Q: What does r²SCAN give for Cd2LiGe (F-43m, No. 216)?
A: The volume is 19 Å³ per atom.

Task: estimate the LDA (VWN) result for ordered MoS1.5Se0.5 (P3m1, No. 156).
Answer: calculated band gap 0.6 eV
As measured, MoS1.5Se0.5 (alloy, P63/mmc) has an optical gap of 1.79 eV (1 layer, photoluminescence).

Task: estimate the PBEsol result for CsGa7 (R-3m) (remark: doubtful).
Answer: longest distance from Ga to its first shell of neighbours 2.830 Å

Q: What does PBE give for Zr3Nb3C2N4 (P4mm, No. 99)?
A: The density of states within about 0.4 eV of the Fermi level is 0.363 states/eV per atom.

Q: What does BLYP give for ordered Zr1.5Hf1.5N4 (R-3m, No. 166)?
A: The volume is 14 Å³ per atom.

Q: What does r2SCAN+D3(BJ) give for ordered GaAs0.75P0.25 (Cm, No. 8)?
A: The volume is 22 Å³ per atom.

Task: estimate the HSE06@PBE result for ordered Sn0.25Si0.75O2 (Cmmm, No. 65) ([010]–[001] shear strain: +2.25%).
Answer: calculated band gap 5.5 eV

Q: What does PET-MAD-S 1.6+D3(BJ) (machine-learned potential) give for Li2Al2Se3Te (C2) (remark: without LO-TO splitting)?
A: The highest zone-center phonon is 385 cm⁻¹.

Q: What does PBE give for TaNbC2 (P4/mmm) (remark: doubtful)?
A: The mean Fermi velocity is 8.479 10⁵ m/s.

Q: What does PBEsol give for multilayer Ti3C2 MXene (at 2 GPa)?
A: The volume is 12 Å³ per atom.

Task: estimate the PBE+D3(BJ) result for SnWS3Se (P3m1, No. 156) (+1% isotropic strain within the (0001) plane).
Answer: calculated band gap 0.0 eV

Task: estimate the r²SCAN result for tetragonal K2SnBr6 (P4/mnc).
Answer: volume 33 Å³ per atom

Q: What does PBE give for CaSnMoO6 (P312, No. 149)?
A: The volume is 14 Å³ per atom.

Q: What does r²SCAN give for rock-salt RbBr (Fm-3m)?
A: The lattice constant a is 6.927 Å, the density is 3.305 g/cm³, the mean distance to the nearest neighbour is 3.463 Å, the shortest distance from Br to its first shell of neighbours is 3.463 Å and the longest distance from Br to its first shell of neighbours is 3.463 Å.
Experimentally, it has a = 6.889 Å (fcc, 298 K) and a density of 3.41 g/cm³.

Q: What does PBE give for a free-standing 2D crystal of InGaSSe (remark: doubtful)?
A: The ionization energy is 6.0 eV.

Task: estimate the AM05 result for ordered SnS0.2Te0.8 (I4/mmm, No. 139).
Answer: formation energy -0.3 eV per atom

Task: estimate the PBE+D3(BJ) result for Mo2Re2S5Se3 (Cm, No. 8) (+1.2% isotropic strain within the (100) plane).
Answer: lattice constant a 25.15 Å, lattice constant b 3.194 Å, lattice constant c 5.564 Å, density 7.313 g/cm³, mean distance to the nearest neighbour 2.425 Å and shortest distance from Se to its first shell of neighbours 2.505 Å

Q: What does PBEsol give for ordered Ga0.5Al0.5N (P3m1, No. 156) ([11-20]–[1-100] shear strain: +6.75%)?
A: The calculated band gap is 2.7 eV.

Task: estimate the PBE result for magnesium metaniobate (MgNb2O6) (P-42_1m, No. 113).
Answer: formation energy -2.7 eV per atom
When MgNb2O6 (Pbcn) is measured, the formation enthalpy is -2576 kJ/mol (powder, DSC heat of reaction of MgO with Nb2O5).

Q: What does PET-OMat-S (machine-learned potential) give for MnFe3 (R-3m, No. 166) (remark: without LO-TO splitting)?
A: The highest zone-center phonon is 323 cm⁻¹.

Q: What does GW (G0W0 from PBE) give for WSSe (P-3m1, No. 164) (ε_[11-20] = -1.5%, uniaxial)?
A: The calculated band gap is 1.1 eV.
Experimentally, WSSe (P3m1) has an optical gap of 1.84 eV (film, 1 layer, photoluminescence band centre).

Q: What does r2SCAN+rVV10 give for gallium monosulfide (GaS) (R-3m, No. 166)?
A: The volume is 22 Å³ per atom.
In experiments on GaS (P63/mmc), the volume is 21.57 Å³/atom (diffraction).

Task: estimate the PBE+D3(BJ) result for AlB3N4 (Imm2).
Answer: volume 10 Å³ per atom

Q: What does PET-OMat-S (machine-learned potential) give for MnFeCoNi (P4mm, No. 99)?
A: The shear modulus (Hill average) is 98.86 GPa, the Young's modulus (Hill average) is 209.9 GPa, the elastic constant C11 is 246.4 GPa, the elastic constant C12 is -69.67 GPa, the elastic constant C13 is 44.90 GPa and the elastic constant C33 is 195.6 GPa.
When MnFeCoNi (Fm-3m) is measured, the shear modulus is 77 GPa (polycrystal).

Q: What does r²SCAN give for Ti3WSi8 (Amm2, No. 38) (ε_[100] = +2%, uniaxial)?
A: The volume is 14 Å³ per atom.

Q: What does WC give for Ni2PI (P-6m2, No. 187)?
A: The density of states within about 0.2 eV of the Fermi level is 0.815 states/eV per atom and the mean Fermi velocity is 3.429 10⁵ m/s.

Q: What does GLLB-SC give for copper monoiodide (CuI) (P3m1, No. 156) (+1% isotropic strain within the (0001) plane)?
A: The electron effective mass is 0.23 electron masses.
As measured, unstrained CuI (F-43m) has an electron mass of 0.3 m_e (from emission band temperature shift, exciton-electron collision emission).

Q: What does PET-OMAD-S (machine-learned potential) give for Ir11Ni (P-6m2) (at 2 GPa)?
A: The volume is 14 Å³ per atom.

Task: estimate the PBEsol+D3 result for ordered Sn0.5Si0.5C (R3m, No. 160) (+2.4% isotropic strain within the (0001) plane) (remark: without LO-TO splitting).
Answer: highest zone-center phonon 804 cm⁻¹

Task: estimate the PBEsol result for wurtzite Si0.5Ge0.5.
Answer: volume 21 Å³ per atom

Q: What does r²SCAN give for ordered PbS0.5Te0.5 (P4/nmm, No. 129)?
A: The lattice constant a is 4.452 Å, the lattice constant c is 12.50 Å, the density is 7.695 g/cm³, the mean distance to the nearest neighbour is 2.996 Å, the shortest distance from S to its first shell of neighbours is 2.930 Å and the longest distance from S to its first shell of neighbours is 3.149 Å.

Task: estimate the TPSS result for Mn2PtGa (Pmmm, No. 47) (remark: doubtful: it includes the strain energy of another functional's geometry).
Answer: formation energy -0.3 eV per atom